Compound  Space group  Case  Functional  Remark  Result  observed
PbSiGe6  I-4  -  optB86b-vdW  -  D(E) averaged from about 0.2 eV below to about 0.2 eV above E_F 0.048 states/eV per atom  -
ZnCdH2O2F2  Pm  -  mTASK  -  electron effective mass m* 0.43 m_e  -
tetragonal Cs₂AsF₅  I4mm  -  SCAN+rVV10  -  formation energy per atom -2.7 eV/atom  -
rhombohedral Mg₅SSeTe₃  R3m  +1.6% uniaxial strain along [0001]  r²SCAN  -  strain energy E_s 1.421 meV atom⁻¹; σ_uniaxial (tensile > 0) 0.964 GPa  -
rhombohedral VW₂N₃  R32  -  PET-MAD-S 1.6 (machine-learned potential)  -  lowest zone-center optical phonon frequency (negative if imaginary) 166.9 cm-1  -
PbBiO2F  P21/m  -0.75% uniaxial strain along [001]  GGA-PBEsol  -  strain energy E_s 0.128 meV atom⁻¹; σ_uniaxial (tensile > 0) -0.304 GPa  -
pyrochlore Sc₂Si₂O₇  -  -3% biaxial strain in the (111) plane  rigid-ion Morse (force field)  -  strain energy E_s 5.313 meV atom⁻¹; mean biaxial stress (tension positive) -3.778 GPa  -
tetragonal Na₂CdGeS₄  I4̄  -  LDA  doubtful  reciprocal of the direction-averaged inverse hole effective mass 0.626 m_e  -
chalcopyrite MgSiAs2  I-42d  -  HSE06  -  formation energy per atom -0.4 eV/atom  -
tetragonal BaGa₂Te₄  P4/nbm  -  N12  -  formation energy per atom -0.8 eV/atom  -
orthorhombic ZrSe₅  Cmcm  -0.8% uniaxial strain along [001]  HSE06+D3(BJ)  -  V/N 24 A^3/atom  -
monoclinic TeCl₃  Cm  -  LDA  without LO-TO splitting  maximum zone-center phonon frequency (no LO-TO splitting) 308 cm-1  -
Mo  Im-3m  +1.6% biaxial strain in the (110) plane, other dimensions held  HSE06  -  calculated energy gap 0.0 eV  unstrained Mo (Im-3m): band gap = 0 eV (a metal, no gap)
orthorhombic WIrNiSi₃  Pmm2  -  r²SCAN  -  D(E) averaged from about 0.4 eV below to about 0.4 eV above E_F 0.562 states/eV per atom; highest phonon frequency at q = 0 for the cell used in the calculation 377.1 cm-1  -
orthorhombic Hf₂TiRu₃Fe₃Ge₃  Imm2  -  r²SCAN  without LO-TO splitting  maximum zone-center phonon frequency (no LO-TO splitting) 293 cm-1  -
LaBiAl2O6  Imm2  -3% uniaxial strain along [100]  GGA-PBEsol  doubtful: this method may have relaxed the cell to another structure than the given one  lowest zone-center optical phonon frequency (negative if imaginary) 54.46 cm-1  -
hexagonal Ru₃Rh  P6₃/mmc  -  r²SCAN  -  basal-plane resistivity due to electron-phonon scattering at 300 K 9.815 μΩ·cm; ρ_ph(300 K) along c 7.799 μΩ·cm; λ_ep 0.464; electron MFP at 300 K 6.825 nm  -
tetragonal ZrTiNi₂Ge₄  P4mm  -  LDA  -  V/N 15 A^3/atom  -
trigonal Mg₂SiO₄  P3̄m1  +3% biaxial strain in the (0001) plane  HSE06  -  calculated energy gap 6.3 eV  unstrained Mg2SiO4 (forsterite, Pnma): band gap = 8.8 eV (298 K, approximate value)
monoclinic BaSr₃Hg₄In₄  Pm  -  PET-OMat-S (machine-learned potential)  -  V/N 31 A^3/atom  -
6R-PbI₂  R3̄m  -  LDA  -  V/N 39 A^3/atom  volume = 41.84 Å³/atom (diffraction)
L12 Fe₃Ge  -  -3% uniaxial strain along [111]  SevenNet-0 (machine-learned potential)  -  lowest zone-center optical phonon frequency (negative if imaginary) 69.76 cm-1  -
rhombohedral Sr₃VAsO₈  R3m  -  r²SCAN  -  unit-cell parameter a 5.599 Å; lattice parameter c 20.09 Å; D_calc 4.719 g/cc; mean NN distance 1.874 Å  -
tetragonal ScTiZr₆Cu₄  I4mm  -2.4% biaxial strain in the (001) plane  GGA-PBEsol  -  calculated energy gap 0.0 eV  -